Calculated properties

SrPd2P2 [I4/mmm] by GGA-PBEsol → a 4.204 Å, c-axis length 9.708 Å, ρ_calc 7.014 g cm⁻³, mean nearest-neighbour distance 2.521 Å; vs expt.: a = 4.241 Å (ThCr2Si2 type, X-ray powder diffraction)
Y1 Zn1 [R3̄m, No. 166] by GGA-PBEsol → a 4.976 Å, c-axis length 6.103 Å, ρ_calc 5.872 g cm⁻³, mean nearest-neighbour distance 3.048 Å, mean interatomic distance between zinc and its 8 nearest neighbouring atoms 3.049 Å
Al1 Ge1 H1 Sr1 [P3m1, No. 156] by GGA-PBEsol → a 4.231 Å, c-axis length 4.843 Å, ρ_calc 4.163 g cm⁻³, mean nearest-neighbour distance 2.122 Å, mean interatomic distance between strontium and its 3 nearest neighbouring atoms 2.485 Å; vs expt.: a = 4.244 Å (powder diffraction)
Al1 Ba1 Ge1 H1 [P3m1, No. 156] by GGA-PBEsol → a 4.330 Å, c-axis length 5.100 Å, ρ_calc 4.771 g cm⁻³, mean nearest-neighbour distance 2.148 Å; vs expt.: a = 4.345 Å (powder diffraction)
Ga2AlSb3 [I-4m2] by GGA-PBEsol → a 4.345 Å, c-axis length 18.34 Å, ρ_calc 5.102 g cm⁻³, mean nearest-neighbour distance 2.653 Å
CaF2 [Fm-3m] by GGA-PBEsol → a 5.427 Å, ρ_calc 3.245 g cm⁻³, mean nearest-neighbour distance 2.350 Å, smallest first-neighbour distance of calcium 2.350 Å, d_max from Ca to its first coordination shell 2.350 Å; vs expt.: a = 5.463 Å (fluorite), density 3.18 g/cm³ (CaF2 type)
C1 N1 Na1 O1 [R3m, No. 160] by r²SCAN → a 3.561 Å, c-axis length 15.07 Å, ρ_calc 1.957 g cm⁻³, mean nearest-neighbour distance 1.504 Å, smallest first-neighbour distance of sodium 2.420 Å, d_max from Na to its first coordination shell 2.452 Å; vs expt.: a = 3.576, c = 15.1 Å, density 1.937 g/cm³ (F5_1 type)
Si1 Ta2 [I4/mcm, No. 140], (110)-plane biaxial strain: +1% by GGA-PBEsol → a 6.146 Å, c-axis length 5.090 Å, ρ_calc 13.48 g cm⁻³, mean nearest-neighbour distance 2.601 Å, smallest first-neighbour distance of tantalum 2.617 Å, d_max from Ta to its first coordination shell 3.280 Å; vs expt.: unstrained Si1 Ta2 (CuAl2 type, I4/mcm): a = 6.157, c = 5.04 Å; unstrained Si1 Ta2 (tetragonal, I4/mcm): density 13.54 g/cm³ (theoretical density)
CaF2-type CoSi₂ by GGA-PBEsol → a 5.312 Å, ρ_calc 5.101 g cm⁻³, mean nearest-neighbour distance 2.300 Å, mean interatomic distance between cobalt and its 8 nearest neighbouring atoms 2.300 Å; vs expt.: a = 5.36 Å (fluorite, 298 K), density 4.92 g/cm³ (CaF2 type)
Hf1 N3 Ti1 Zr1 [I4mm, No. 107] by GGA-PBEsol → a 3.141 Å, c-axis length 13.32 Å, ρ_calc 9.089 g cm⁻³, mean nearest-neighbour distance 2.167 Å
zincblende ZnS by GGA-PBEsol → a 5.361 Å, ρ_calc 4.201 g cm⁻³, mean nearest-neighbour distance 2.321 Å; vs expt.: a = 5.43 Å (zinc blende), density 4.088 g/cm³ (cubic, single crystal, 298 K)
rutile HfO2 [P42/mnm] by GGA-PBEsol → a 4.811 Å, c-axis length 3.198 Å, ρ_calc 9.444 g cm⁻³, mean nearest-neighbour distance 2.076 Å, mean interatomic distance between hafnium and its 6 nearest neighbouring atoms 2.077 Å; vs expt.: HfO2 (tetragonal, P42/nmc): density 10010 kg/m³